Calculated properties

According to PBEsol+U, AgZnVS2O2 (space group C2, monoclinic) has a mean atomic volume of 18.3 Å3/atom.

In experiments on SiC (P63mc), the volume is 10.34 Å³/atom (diffraction). According to r²SCAN, 2H-SiC has a mean atomic volume of 10.3 Å3/atom.